DFT results

| crystal | space group | case | theory | remark | static dielectric constant | experiment |
|---|---|---|---|---|---|---|
| Cl2 Cs1 Rb1 | No. 164 | (0001) biaxial strain, ε = +3% | PBEsol | - | 6 | - |
| In1 N2 Sc1 | No. 166 | P = 6 GPa | PBE | - | 41 | - |
| orthorhombic FeS$_2$ | - | +2% biaxial (001) strain at constant perpendicular cell length | LDA | doubtful | 29 | unstrained FeS2 (Pa-3): static permittivity 24.11 |
| CsCu3S2 | P-3m1 | -3% uniaxial strain along [1-100] | PBE | - | 7 | - |
| vacancy-ordered double perovskite Cs$_2$TeCl$_6$ | No. 225 | (001) biaxial strain, ε = -1% | PBEsol | - | 7 | - |
| Mg1 O4 Zn3 | No. 156 | (0001) biaxial strain, ε = -2.4% | PBE | doubtful | 9 | - |
| Al1 Ga2 N4 Sc1 | No. 111 | - | PBEsol | - | 11 | - |
| S1 Sr1 | No. 225 | same cell size and shape as SrSe | PBE | - | 17 | unstrained S1 Sr1 (Fm-3m): static permittivity 9.4 |